Simulation summary

In the lab, GaN (P63mc) shows a = 3.189, c = 5.185 Å (300 K) and a density of 6.1 g/cm³ (hexagonal, 293 K). Calculations on wurtzite GaN (space group No. 186) with DFT-PBE yield an a-axis lattice constant of 3.221 Å, a c-axis lattice parameter of 5.247 Å, a calculated density of 5.897 g/cm3 and an avg. NN distance rNN of 1.969 Å. As measured, TiO2 (P42/mnm) has a volume of 10.40 Å³/atom (diffraction). Calculations on TiO2 (space group No. 137) with SCAN yield a cell volume per atom of 9.8 Å3/atom. With SCAN, we obtain for Pb2HfTiO6 (space group P4mm) (+2% biaxial strain in the (001) plane, other dimensions held) a calculated Eg (direct) of 3.172 eV. Calculations on Ga2InB3N6 (space group No. 156) with DFT-HSE06 yield a calculated E_gap of 1.53 eV. Calculations on ordered Hf0.5Zr0.5N (space group No. 59) with DFT-PBE yield a cell volume per atom of 12.0 Å3/atom. Calculations on Zr2IrRuNi2Si4 (space group No. 21) with DFT-r2SCAN yield a calculated E_gap of 0.00 eV. Calculations on Li2MnCl4 (space group Fmmm) with DFT-PBE (remark: doubtful) yield an average electron effective mass of 7.47 m₀. In the lab, unstrained BN (hexagonal, AA' stacking, P63/mmc) shows a highest zone-centre phonon of 1366 cm⁻¹ (Raman spectroscopy). Calculations on w-BN (space group No. 186) (+1% (0001) biaxial strain) with DFT-r2SCAN (remark: without LO-TO splitting) yield an ω_max(Γ) of 1132 cm-1. With PBE0@PBE, we obtain for WMo2S6 (space group No. 156) (+2% strain along [11-20], no Poisson relaxation) a calculated Eg (direct) of 2.667 eV. With DFT-r2SCAN, we obtain for Zr2TaNb2N5 (space group No. 44) (ε_[100] = +2%, uniaxial) a largest N–ligand distance in the first coordination shell of 2.309 Å and a mean lateral strain ε_lat of -0.661 %. Calculations on Rb2PbO3 (space group No. 36) with DFT-r2SCAN yield a calculated E_gap of 1.67 eV. Calculations on YScAl2O6 (space group P-3m1) (on the lattice of YLuAl2O6) with HSEsol yield a calculated E_gap of 5.21 eV. Calculations on TiMoSi4 (space group No. 38) (-1.2% (100) biaxial strain) with SevenNet-l3i5 (machine-learned potential) yield a cell volume per atom of 14.1 Å3/atom. With PBE+D3, we obtain for ordered Sn0.5Ge0.5OS (space group No. 65) a calculated E_gap of 0.00 eV. Calculations on Ba3Ti2SnO9 (space group Cmmm) (+2.4% uniaxial strain along [100], other dimensions held) with r²SCAN+D3(BJ)-ATM yield an average electron effective mass of 2.15 m₀. Calculations on WTiMo2Te8 (space group No. 25) with rev-vdW-DF2 yield a cell volume per atom of 25.5 Å3/atom.